crystal, symmetry, case, theory, remark, result, experiment
antimony, No. 123, -, PBE, -, N(E) within ~0.4 eV of E_F 0.542 states/eV per atom, -
Zr2SSe3, P3m1, -, GFN1-xTB (tight binding), doubtful: it relaxed to a cell whose proportions differ from the given one's by over 8%, elastic stiffness c33 68.45 GPa; elastic stiffness c44 4.09 GPa; Hill-averaged Poisson ratio 0.365, -
indium monotelluride, -, 2D sheet, LDA, -, computed E_g (direct) 1.651 eV, -
neodymium cuprate, No. 139, -1.5% [001] uniaxial strain, LDA, -, mean atomic volume 12.2 Å3/atom, "unstrained Nd2CuO4 (I4/mmm): volume = 13.45 Å³/atom (20 K, diffraction)"